Calculations on the hexagonal Zn (0001)/hexagonal BeO (10-10) interface with r2SCAN+rVV10 (remark: this method failed a lab check: work of separation) yield a work of separation of 0.703 J/m². Calculations on the cubic CoSi2 (111)/cubic ScPt (110) interface with r2SCAN+rVV10 yield a work of separation of 3.19 J/m², a shortest distance across of 2.37 Å and a contact potential of 1.54 eV. With r2SCAN+rVV10, we obtain for the cubic AlP (110)/cubic Si (110) interface a work of separation of 2.75 J/m², a shortest distance across of 2.29 Å and an interface dipole of -0.417 eV. Calculations on LaScO3/BaHf0.75Sn0.25O3 on LaScO3(001) with a dielectric-dependent hybrid + spin-orbit coupling (remark: this method failed a lab check: barrier for electrons) yield an electron barrier from the first layer into the second of -0.351 eV. With r²SCAN, we obtain for an a-Sm0.9Nb0.1O1.6 gate dielectric on GaN (remark: a learned potential made the glass) an insulator density of 6.79 g/cm³ and an insulator's optical permittivity of 4.02. With r2SCAN+rVV10 with HSE06 band edges, we obtain for an orthorhombic ZnSiN2 (100)/orthorhombic ZnGeN2 (100) heterostructure a valence offset (film less substrate) of -0.439 eV and a conduction offset (film less substrate) of 1.18 eV. With r2SCAN+rVV10 with HSE06 band edges, we obtain for a trigonal SiO2 (01-11)/half-Heusler YPtSb (110) heterostructure a valence offset (film less substrate) of -5.02 eV and a conduction offset (film less substrate) of 2.20 eV. With r2SCAN+rVV10, we obtain for the orthorhombic NiGe (101)/tetragonal La2O2Te (101) interface a shortest distance across of 1.91 Å and an interface dipole of 2.57 eV. Calculations on a trigonal CaMg2Sb2 (0001)/cubic Si (110) heterostructure, coincidence cell 3 with r2SCAN+rVV10 with HSE06 band edges yield a valence offset (film less substrate) of 0.194 eV and a conduction offset (film less substrate) of 0.253 eV. Calculations on a rhombohedral Sb (01-15)/monoclinic As2Se3 (010) stack with r2SCAN+rVV10 with HSE06 band edges (remark: this method failed a lab check: a barrier's change between two metals on one substrate) yield an electron barrier of 0.659 eV and a hole barrier of 1.31 eV. Calculations on the fcc Cu (110)/cubic SrS (100) interface, coincidence cell 2 with r2SCAN+rVV10 (remark: this method failed a lab check: work of separation) yield a work of separation of 0.975 J/m². Calculations on the body-centered tetragonal In (101)/CsCl-type SmRh (111) interface with r2SCAN+rVV10 yield a work of separation of 2.71 J/m², a shortest distance across of 2.65 Å and a contact potential of 0.219 eV. With r2SCAN+rVV10, we obtain for the L12 Ni3Si (110)/chalcopyrite CuBS2 (101) interface a shortest distance across of 2.16 Å and an interface dipole of -0.274 eV. With HSE06 + spin-orbit coupling, we obtain for the junction between In0.1875Ga0.8125As0.6875P0.3125 and GaAs1−xPx (x = 0.1875) grown on GaAs(001) an electron barrier from the first layer into the second of 0.114 eV, a hole barrier from the first layer into the second of -0.0411 eV, a calculated first layer's gap of 1.39 eV and a calculated second layer's gap of 1.46 eV. With a dielectric-dependent hybrid + spin-orbit coupling, we obtain for the junction between β-AlGaO3 and β-Al0.25In0.25Ga1.5O3 grown on β-Ga2O3(010) (remark: this method failed a lab check: barrier for holes) a hole barrier from the first layer into the second of 0.00311 eV. Experimentally, ZrSiO4 (I41/amd) has a shear modulus of 98.5 GPa (zircon, 293 K, resonant ultrasound spectroscopy) and a Young's modulus of 206 GPa (zircon). With r²SCAN, we obtain for ZrSiO4 [I41/amd] a shear modulus of 106 GPa and a Young's modulus of 276 GPa. With r²SCAN, we obtain for Ni16MgLa2 [No. 160] a shear modulus of 69 GPa and a Young's modulus of 180 GPa. With r²SCAN, we obtain for WCdSr2O6 [No. 14] a formation energy of -2.63 eV per atom. Calculations on an ε-GaSe (0001)/cubic SrN2O6 (111) heterostructure with r2SCAN+rVV10 with HSE06 band edges yield a valence offset (film less substrate) of 4.47 eV and a conduction offset (film less substrate) of 0.470 eV. With r2SCAN+rVV10, we obtain for the β-K2SO4 (100)/hexagonal MoS2 (0001) interface a work of separation of 0.180 J/m², a shortest distance across of 3.26 Å and an interface dipole of -0.224 eV. Calculations on Ccce AuSn4(110) on P63/mmc Zn(0001) with r2SCAN+rVV10 yield a work of separation of 0.990 J/m², a shortest distance across of 2.69 Å and a contact potential of 0.0289 eV. Calculations on ML HfSe2 on a NiSi2 (111) electrode with r2SCAN+rVV10 yield a unrelaxed work of separation of 0.602 J/m², a spacing of 2.60 Å, a work function of the contact of 4.66 eV and a change of vacuum level on adding the sheet of 0.238 eV. Calculations on a B2 HoMg (110)/cubic SiGe (110) stack with r2SCAN+rVV10 with HSE06 band edges (remark: this method failed a lab check: a barrier's change between two metals on one substrate; 4f levels left out) yield an electron barrier of 0.567 eV and a hole barrier of 0.441 eV. Calculations on the fluorite-type NiSi2 (110)/rock-salt HgPo (110) interface with r2SCAN+rVV10 yield a shortest distance across of 2.67 Å.